DFT results

formula & symmetry & functional & result & experimental value \\
\hline
Sn$_4$Po$_3$Te & Pm$\bar{3}$m & DFT-r2SCAN & average volume per atom 34 Å³ per atom & - \\
ilmenite magnesium metastannate & - & DFT-r2SCAN & m$_h$* along the heaviest direction 3.30 mₑ; separation ΔE between the top valence band and the next lower band at the hole band edge 0.17 eV; minimum interband spacing to the next-higher band over near-edge electron states 3.20 eV; smallest energy separation to the next band among states near the valence band maximum 0.00 eV & - \\
LaNaSe$_2$ & R$\bar{3}$m & r2SCAN+rVV10 & ε(0) 13 & - \\
BeTaB & P$\bar{6}$m2 & DFT-r2SCAN & density ρ 11.26 g/cc; energy relative to competing phases -82 meV atom⁻¹; cohesive energy of the solid 6.71 eV atom⁻¹; Fermi-level density of states 0.06 per eV per atom & - \\
cubic perovskite potassium tantalum oxide & - & DFT-r2SCAN & high-frequency dielectric constant ε$_∞$ 4.90 & electronic permittivity 4.3 (single crystal, infrared reflectivity) \\
ordered W$_{0.5}$Mo$_{0.5}$O$_3$ & Pm & r2SCAN+D4 & average electron effective mass 0.91 mₑ & - \\
Th$_2$AlSiN$_5$ & Ima2 & DFT-r2SCAN & formation energy per atom -1.6 eV atom⁻¹ & - \\
2H-silver nickelate & P6$_3$/mmc & DFT-r2SCAN & calculated band-gap energy 0.0 eV & - \\
InGeTe$_3$ & R$\bar{3}$ & DFT-HSE06 & calculated lowest direct bandgap 1.23 eV & - \\
Mg3IrH4 & C2/m & DFT-r2SCAN & total magnetic moment per atom 0.0 μB/atom & - \\
ZrZnN$_2$ & P6$_3$/mmc & PBEsol, quasi-harmonic to first order & average linear thermal expansion coefficient at 300 K (PBEsol) 4.0 10⁻⁶/K; PBEsol mean coefficient of linear thermal expansion (CLTE) between 300 and 1000 K 5.2 10⁻⁶/K; GGA-PBEsol mean Grüneisen coefficient at 300 K 0.84 & - \\
RuTi$_2$C & I4mm & DFT-r2SCAN & calculated band-gap energy 0.0 eV & - \\
Nb2MoAl & Fm-3m & PET-OMAD, quasi-harmonic to first order (on a structure that the potential relaxed and DFT didn't) & α$_L$ (directional avg., 300 K, ML potential) 9.1 10⁻⁶/K; linear thermal expansivity α averaged over 300–1000 K with a machine-learned force field 9.5 10⁻⁶/K; mean Grüneisen constant at 300 K using a machine-learned force field 1.96; a-axis CTE at 300 K (MLIP) 9.1 10⁻⁶/K; b-axis CTE at 300 K (ML potential) 9.1 10⁻⁶/K; thermal expansion coefficient along the c axis at 300 K from a machine-learned potential 9.1 10⁻⁶/K & - \\
elpasolite ScNaK$_2$F$_6$ & Fm$\bar{3}$m & DFT-HSE06 & calculated lowest direct bandgap 9.18 eV & - \\
GeCl$_2$ (germanium(II) chloride) & P2$_1$/c & optB86b-vdW & calculated band-gap energy 2.7 eV & - \\
ZnBeSc$_2$ & Fm$\bar{3}$m & DFT-r2SCAN & electrical resistivity of a square nanowire 8 nm wide at 300 K (r2SCAN) 34.6 micro-ohm cm & - \\